DFT results

Compound; Symmetry; System; Functional; Remark; Calculated electronic band gap [eV]; experiment
Nb2AsP; Imm2; +0.75% uniaxial strain along [001]; DFT-PBEsol; -; 0.0; -
zirconium tin sulfide ZrSnS4; -; isolated sheet; DFT-HSE06; -; 1.2; -
In4Se3S; P3m1; +0.5% uniaxial strain along [1-100]; HSE06@PBE; -; 1.0; -
O3-nickel(IV) oxide; -; started as R-3m; DFT (LDA); -; 0.9; -
lanthanum lutetium scandium oxide LaLuSc2O6; P-3m1; +1% biaxial strain in the (0001) plane, other dimensions held; LAK; -; 3.6; -
rhenium iron arsenide ReFeAs; P-62m; at 10 GPa; DFT-r2SCAN; -; 0.0; -
orthorhombic PtSi; Pnma; +2% uniaxial strain along [010], other dimensions held; DFT-PBE; -; 0.0; unstrained PtSi (B31, Pnma): band gap = 0 eV (a metal, no gap)
Ti2SiO2; I-4m2; -; LDA+U; -; 0.0; -
SnSi2O6; C2; -0.75% biaxial strain in the (001) plane; HSE06@PBE; -; 5.2; -
Si2GeO6; C2; +0.75% uniaxial strain along [100]; GLLB-SC; -; 7.8; -
TaNbBi2 intermetallic; Imm2; -; DFT-HSE06; doubtful: the step to a band edge, which was taken from another method's bands, may not hold here; 0.0; -
ferroelectric LiNbO3; R3c; +0.8% biaxial strain in the (10-10) plane; HSE06@PBE; -; 5.4; unstrained LiNbO3 (R3c): band gap = 4.0 eV (approximate value)
cubic calcium titanium trioxide; -; +2% biaxial strain in the (001) plane, other dimensions held; GW (G0W0@PBE); -; 3.2; unstrained CaTiO3 (perovskite, Pnma): band gap = 3.49 eV (commercial sample)
strontium hafnium titanium oxide Sr3HfTi2O9; P-3m1; -; DFT-HSE06; -; 3.8; -
Ga; Cmce; -; rSCAN; -; 0.0; band gap = 0 eV (a metal, no gap)
yttrium scandium aluminum nitride YSc2AlN4; I4/mmm; at 6 GPa; DFT-PBEsol; -; 0.2; -
Mg2PbSSe2; P-3m1; -; DFT-PBE; -; 1.1; -
lithium niobium oxide Li4NbO4; I4/m; at 4 GPa; r2SCAN+rVV10; -; 0.0; -
cubic barium zirconium oxide; Pm-3m; -2.25% biaxial strain in the (001) plane; GW (G0W0@PBEsol); -; 4.7; unstrained BaZrO3 (Pm-3m): band gap = 4.97 eV (powder, 295 K, diffuse reflectance)
BSb; -; sheet; DFT-PBE; -; 0.3; -
Ti2NBr; P-6m2; +2% biaxial strain in the (0001) plane, other dimensions held; DFT-PBE; -; 0.0; -
YReFe2Si2; Cmmm; on the lattice of YReRu2Si2; SCAN; -; 0.0; -
molybdenum indium telluride Mo3InTe3; P6_3/m; +2% uniaxial strain along [11-20]; DFT-r2SCAN; -; 0.0; unstrained Mo3InTe3 (P63/m): band gap = 0 eV (a metal, no gap)
SnSi4C5; I-4m2; -; HSEsol; -; 1.9; -